{"compound": "Ge3N4", "space_group": "P31c, no. 159", "system": "under biaxial strain of +4.5% in the (0001) plane, other dimensions fixed", "method": "GGA-PBE", "conduction-band effective mass [m0]": 0.20}
{"compound": "InGaN2", "space_group": "P3m1, no. 156", "method": "LDA", "θD from the mean sound velocity [K]": 471.6}
{"compound": "Hf2ZrMoN4", "space_group": "P3m1, no. 156", "method": "vdW-DF-C09", "remark": "doubtful: it includes the strain energy of another functional's geometry", "E_form [eV/atom]": -1.6}
{"compound": "cubic perovskite CaHfO3", "system": "P = 6 GPa", "method": "GGA-PBEsol", "cell parameter a [Å]": 4.020, "density [g cm⁻³]": 6.814, "average nearest-neighbor distance [Å]": 2.176, "shortest O nearest-neighbour distance [Å]": 2.010, "maximum first-shell O–neighbour separation r_max [Å]": 2.010, "volume change [%]": -3.091}
{"compound": "GeSi3O8", "space_group": "C2, no. 5", "system": "+2% isotropic strain within the (001) plane", "method": "MACE-MPA-0+D3(BJ) (machine-learned potential)", "average volume per atom [Å³/atom]": 15}
{"compound": "Fe3CoB4", "space_group": "Pm", "system": "-1% uniaxial strain along [001]", "method": "PET-OMat-S (machine-learned potential)", "average volume per atom [Å³/atom]": 8}
{"compound": "Rb2Na2Se3S3", "space_group": "Cm", "method": "SCAN", "theoretical smallest direct gap [eV]": 0.673}
{"compound": "CrZnSe2", "space_group": "P3m1, no. 156", "method": "PET-OMat-S (machine-learned potential)", "Hill shear modulus [GPa]": 11.14, "Hill Young's modulus EH [GPa]": 31.29, "elastic constant C11 [GPa]": 71.44, "elastic constant C12 [GPa]": 45.63, "elastic constant C13 [GPa]": 42.01, "elastic constant C33 [GPa]": 88.90}
{"compound": "KLiNb2O6", "space_group": "C2, no. 5", "system": "+2.4% isotropic strain within the (001) plane", "method": "r²SCAN", "theoretical smallest direct gap [eV]": 3.768}
{"compound": "LiBiO3", "space_group": "R-3c", "system": "-1% biaxial strain in the (0001) plane", "method": "HSE06@PBE", "theoretical E_gap [eV]": 1.7, "lab value": "unstrained LiBiO3 (Pccn): optical gap = 1.8 eV (diffuse reflectance)"}
{"compound": "GaAlO3", "space_group": "Cm, no. 8", "system": "-3% isotropic strain within the (010) plane", "method": "GLLB-SC", "remark": "doubtful", "directional harmonic mean hole mass ⟨1/mh*⟩⁻¹ [m0]": 1.206}
{"compound": "WMo3Se8", "space_group": "P-6m2, no. 187", "method": "HSEsol", "theoretical E_gap [eV]": 1.3}
{"compound": "AlTaSe4", "space_group": "P-6m2, no. 187", "method": "MACE-MPA-0 (machine-learned potential)", "remark": "doubtful: it includes the strain energy of another functional's geometry", "E_form [eV/atom]": -0.6}
{"compound": "Nb5MoN6", "space_group": "P-6m2, no. 187", "method": "GGA-PBE", "theoretical E_gap [eV]": 0.0}
{"compound": "YAlO3", "space_group": "R32, no. 155", "method": "LDA", "theoretical E_gap [eV]": 4.2}
{"compound": "Sr2ZrTiO6", "space_group": "I4/m, no. 87", "method": "GGA-PBEsol", "cell parameter a [Å]": 5.618, "cell parameter along the c axis [Å]": 8.085, "density [g cm⁻³]": 5.340, "average nearest-neighbor distance [Å]": 2.099, "shortest Sr nearest-neighbour distance [Å]": 2.594, "maximum first-shell Sr–neighbour separation r_max [Å]": 3.099}
{"compound": "HfWO5", "space_group": "Pm, no. 6", "system": "-1% isotropic strain within the (010) plane", "method": "GGA-PBEsol", "remark": "doubtful", "theoretical smallest direct gap [eV]": 0.501}
{"compound": "HgZnGaAs2", "space_group": "P2/m", "method": "GGA-PBEsol", "remark": "doubtful: it includes the strain energy of another functional's geometry", "E_form [eV/atom]": 0.2}
{"compound": "GeSi4C5", "space_group": "R3m, no. 160", "method": "PET-MAD-S 1.6 (machine-learned potential)", "bulk modulus B [GPa]": 202}
{"compound": "InNO4", "space_group": "P3_221, no. 154", "system": "-1% strain applied along the [11-20] axis", "method": "GGA-PBE", "average volume per atom [Å³/atom]": 10}
{"compound": "RuCuAl2", "space_group": "Cmme, no. 67", "system": "-2.4% strain applied along the [100] axis", "method": "MACE-MPA-0 (machine-learned potential)", "average volume per atom [Å³/atom]": 13}
{"compound": "Sc3InN4", "space_group": "C2/m, no. 12", "method": "MACE-MPA-0 (machine-learned potential)", "E_form [eV/atom]": -1.4}
{"compound": "ZrTiSiGe", "space_group": "Pm, no. 6", "method": "GGA-PBEsol", "E_form [eV/atom]": -0.8}
{"compound": "delta-WN", "method": "GGA-PBE", "cell parameter a [Å]": 2.867, "cell parameter along the c axis [Å]": 2.914, "density [g cm⁻³]": 15.83, "average nearest-neighbor distance [Å]": 2.205, "lab value": "a = 2.893, c = 2.826 Å (delta, hexagonal), density = 15940 kg/m³ (hexagonal)"}
{"compound": "Li2CuCl3", "space_group": "P-3m1", "method": "PW91", "average volume per atom [Å³/atom]": 17}
{"compound": "K2NiF4-type Sr2MoO4", "system": "P = 4 GPa", "method": "LDA", "average volume per atom [Å³/atom]": 13}
{"compound": "CsLiTe2", "space_group": "P63/mmc", "system": "at 1.5 GPa", "method": "GGA-PBEsol", "cell parameter a [Å]": 4.672, "cell parameter along the c axis [Å]": 14.98, "density [g cm⁻³]": 4.635, "average nearest-neighbor distance [Å]": 3.019}
{"compound": "Al2GaPAs2", "space_group": "Imm2", "method": "MS2", "average volume per atom [Å³/atom]": 22}
{"compound": "β-Si3N4", "system": "-1.5% strain applied along the [0001] axis", "method": "GGA-PBEsol", "average volume per atom [Å³/atom]": 10, "lab value": "unstrained Si3N4 (P63/m): volume = 10.39 Å³/atom (150 K, diffraction)"}
{"compound": "YbSi", "space_group": "Cmcm", "method": "r²SCAN", "remark": "4f levels left out", "theoretical E_gap [eV]": 0.0}
{"compound": "zinc blende SiGe", "space_group": "F-43m, no. 216", "system": "under biaxial strain of +1.5% in the (001) plane, other dimensions fixed", "method": "PBE0@PBE", "theoretical E_gap [eV]": 1.6, "lab value": "Si0.5Ge0.5 (alloy, amorphous): optical gap = 1.45 eV (film, hydrogenated a-Si,Ge:H, about 50 at.% Ge, glow discharge, Tauc plot)"}
{"compound": "VSnS2Se2", "system": "2D form", "method": "GGA-PBE", "vacuum work function [eV]": 5.7}